[DFT-LDA] CdZnCl2Br2 in Cm: minimum optical phonon frequency ω_min at the Γ point (imaginary modes negative) = 55.63 1/cm
[r2SCAN meta-GGA] Y3Sc2InP6 in P3m1: average DOS within approximately ±0.4 eV of the Fermi level = 0.114 states/eV per atom
[DFT (PBE)] ferrous chloride in P42/mnm, no. 136, (100) face, 8.9 Å thick film (remark: not the ground state): work function Φ = 5.7 eV
[DFT (PBE)] ordered Ga0.5Al0.5Sb in Pmc21, no. 26: lattice parameter a = 4.397 Å, lattice parameter b = 7.579 Å, unit-cell parameter c = 7.226 Å, mass per unit volume = 4.692 g/cm3, nearest-neighbor distance averaged over all atoms = 2.689 Å, minimum atomic pair distance r_min = 2.686 Å
[DFT (PBE)] Ga4N6ScY in Cm, no. 8, C_{N} (site 3 of 4), C doping level: 16.7% (remark: doubtful): total magnetic moment per cell = 0.265 μ_B, maximum site-projected spin moment = 0.091 μ_B
[SCAN] Ca3O14SnTa4 in R-3m, no. 166: hole effective mass (harmonic mean over directions) = 2.640 m_0
[DFT (PBEsol)] rock salt indium nitride, (001) face, 4.6 Å thick film: average DOS within approximately ±0.2 eV of the Fermi level = 0.097 states/eV per atom
[DFT-LDA] ordered Hf0.75Zr0.25STe in Cm, no. 8: average DOS within approximately ±0.4 eV of the Fermi level = 0.216 states/eV per atom
[r²SCAN+rVV10] AlGa2N6Sc3 in Cm, no. 8, neutral V_{Sc} (site 1 of 3), 36-atom simulation cell: calculated largest spacing between adjacent energy levels near the Fermi level = 1.289 eV, calculated electronic gap between occupied and empty levels = 0.194 eV
[PW91] cobalt chloride, two-dimensional (2D) nanosheet: maximum site-projected spin moment = 2.539 μ_B
[r2SCAN meta-GGA] Cu3Pt in Pm-3m, no. 221, Rh_{Cu}, 1/24 substitution: average DOS within approximately ±0.4 eV of the Fermi level = 0.469 states/eV per atom
[r²SCAN+D3(BJ)] Ge2N4Si in Cc, no. 9, neutral V_{N} (site 2 of 4), 28-atom simulation cell: total magnetic moment per cell = 1 μ_B, maximum site-projected spin moment = 0.096 μ_B
[DFT-LDA] magnesium oxide in Fm-3m, no. 225, (110) face, 7.5 Å thick film: ionization energy = 5.0 eV; vs experiment: MgO (Fm-3m): ionisation energy = 6.7 eV (MIES)
[DFT (PBE)] 4H-zinc sulfide: average volume per atom = 20 Å³ per atom; vs experiment: volume = 19.81 Å³/atom (4-layer polytype, diffraction)
[r2SCAN meta-GGA] tantalum disilicide in P3212, no. 153, neutral V_{Ta}, supercell of 27 atoms, under silicon-rich conditions: E_form = 2.3 eV
[PBE+D3(BJ)] platinum disulfide in P-3m1, no. 164, two-dimensional (2D) nanosheet, 5L: electron band mass = 0.36 m_0
[PBE+D3(BJ)] CdHg2Se6Zn3 in Cm, no. 8, Al_{Zn} (site 2 of 2), Al doping level: 16.7%: calculated electronic gap between occupied and empty levels = 0.000 eV
[DFT (PBEsol)] SnSi2 in I4/mmm, neutral Si vacancy, 27-atom cell: mean outward displacement of first-shell atoms from the defect site = 0.259 Å, maximum host-atom displacement = 0.369 Å
[PBE+D3(BJ)] ε-gallium telluride in P-6m2, no. 187, two-dimensional (2D) nanosheet, 3L: ionization energy = 4.7 eV; vs experiment: GaTe (C2/m): ionisation energy = 4.95 eV
[SCAN] Al6As2PSb3 in Cm, no. 8: ΔE_f = -0.4 eV atom⁻¹
[DFT (PBEsol)] Al3CuNi in P3m1, no. 156, (11-20) face, 8.1 Å thick film: surface energy σ = 1.6 J/m^2
[HSEsol] AgBr2Cu in R3m, no. 160, (11-20) face, 8.4 Å thick film: electron affinity (EA) = 4.0 eV
[DFT (PBE)] ordered Sn0.5Ge0.5O2 in Pmn21, no. 31, (100) face, 9.3 Å thick film: surface energy σ = 1.5 J/m^2
[DFT (PBE)] AlGa2P3 in P3m1, no. 156, (11-20) face, 7.7 Å thick film: ionization energy = 5.5 eV
[MACE-MPA-0 (machine-learned potential)] ordered W0.5Mo0.5 in Cmmm, no. 65, (100) face, 7.9 Å thick film: surface energy σ = 3.6 J/m^2
[DFT (PBE)] bismuth oxyselenide in I4/mmm, no. 139, Ti_{Bi}, 1/10 substitution (remark: doubtful): ΔE_sub = -2.6 eV
[DFT-LDA] paralaurionite (ClHOPb), two-dimensional (2D) nanosheet, 2L: calculated smallest valence-to-conduction band gap at the same k-point = 2.784 eV
[DFT-LDA] CoFeP2S6 in C2, no. 5, two-dimensional (2D) nanosheet, 1 layer thick: work function Φ = 5.0 eV
[DFT (PBE)] rock salt tin selenide in Fm-3m, no. 225: ΔE_f = -0.4 eV atom⁻¹; vs experiment: SnSe (Pnma): formation enthalpy = -94.1 kJ/mol, or -0.488 eV/atom (298 K)
[DFT (PBE)] rock salt titanium nitride, (001) face, 10.5 Å thick film: average DOS within approximately ±0.2 eV of the Fermi level = 0.415 states/eV per atom
[LDA (VWN)] B2 GaCo in Pm-3m, (110) surface, 16.3 Å film (remark: doubtful: it includes the strain energy of another functional's geometry): surface energy σ = 1.9 J/m^2
[DFT (PBE)] indium bismuthide in P63/mmc, no. 194: average DOS within approximately ±0.2 eV of the Fermi level = 0.593 states/eV per atom